Computed values

Mg4Au3Ga (space group R-3m) | mBEEF | computed band gap 0.00 eV
CePtPO (space group P4/nmm), at 16 GPa | revTPSS | computed band gap 0.00 eV
Sc2AuAl (space group P4/mmm), lattice parameters set to Sc2AuIn values | HSE | computed band gap 0.00 eV
HfZr (space group P-6m2), +2% biaxial strain in the (0001) plane | LDA | computed band gap 0.00 eV
NiAgSn2 (space group P21/m), lattice parameters set to NiCuSn2 values | HSE12s | computed band gap 0.00 eV
MgGeSe3 (space group Pnma) | r²SCAN (remark: doubtful: the gap is so narrow that the bands may be crossed or inverted) | computed band gap 0.05 eV
URhSn5 (space group P4/mmm) | HSEsol | computed band gap 0.00 eV
CuAu-ordered InGaP2 (space group P-4m2), (001)-plane biaxial strain: +2.4% | PBE0@PBE | computed band gap 2.21 eV; vs experiment: unstrained InGaP2 (alloy, F-43m): band gap 1.9 eV (295 K)
CdBe7S5Se3 (space group P3m1) | vdW-DF2 | computed band gap 1.92 eV
silicon monotelluride (SiTe) (space group C2) | vdW-DF3-opt2 | computed band gap 0.33 eV; vs experiment: SiTe (amorphous): optical gap 1.24 eV (mobility edge to mobility edge transition, pump-probe reflectivity)
Rb3SbBr6 (space group Fm-3m), under 6 GPa pressure | SCAN | computed band gap 2.95 eV
Ga2Al2NP3 (space group Cm), +1% biaxial strain in the (100) plane | TASK | computed band gap 1.30 eV
Al3VC2P2 (space group P-3m1) | HSE | computed band gap 0.00 eV
alpha-tungsten hexachloride | LDA | computed band gap 1.66 eV
Y2Ni3 (space group Cmce), lattice parameters set to Sc2Ni3 values | HSE | computed band gap 0.00 eV
TiCr2 (space group Fd-3m), at 12 GPa | GGA-PBEsol | computed band gap 0.00 eV
AgZnIn2 (space group R-3m), +2.4% biaxial strain parallel to (0001), zero out-of-plane strain | HSE | computed band gap 0.00 eV
CdSnBi2 (space group Fm-3m), under 1.5 GPa pressure | HSEsol | computed band gap 0.00 eV
δ-gallium selenide, [11-20]–[0001] shear strain: +2.4% | LDA | computed band gap 0.81 eV; vs experiment: GaSe (P63mc): band gap 3.0 eV (film, 2 layers, 77 K, scanning tunnelling spectroscopy)
Al4Se4TeS (space group Pmm2), (100)-plane biaxial strain: +3% | HSE | computed band gap 3.03 eV
Rb2VCl2Br4 (space group I4/mmm), collinear up-up-down state | rMS-RPBEl | computed band gap 0.81 eV
NiAuSn (space group F-43m) | PBEsol+DMFT | computed band gap 0.00 eV
lithium aluminum selenide (LiAlSe2) (space group I-42d), -0.8% uniaxial deformation along [100] | HSE | computed band gap 4.01 eV; vs experiment: unstrained LiAlSe2 (Pna21): band gap 3.6 eV (powder, optical band gap)
ReSTe (space group F-43m), +3% uniaxial deformation along [110] | TASK | computed band gap 0.17 eV
K3SbO4 (space group P-43n), (001)-plane biaxial strain: -4.5% | r²SCAN | computed band gap 3.36 eV
CaGa4O7 (space group C2/c), +1% uniaxial deformation along [010] | DD-r²SCANH | computed band gap 5.88 eV
TaAsP (space group P2/c), +1.6% uniaxial deformation along [010] | GGA-PBEsol | computed band gap 0.00 eV
CsAu2PO4 (space group I-42m) | HSE | computed band gap 1.20 eV
Mg4N2Se (space group Cmcm) | r²SCAN | computed band gap 1.55 eV
Sc2Sb2Se3Te3 (space group Imm2) | AM05 | computed band gap 0.00 eV
Nb5Ir7 (space group Pmm2), (001)-plane biaxial strain: +2.4% | r²SCAN | computed band gap 0.00 eV
HfCrPt6 (space group P4/mmm) | PBEsol+SOC | computed band gap 0.00 eV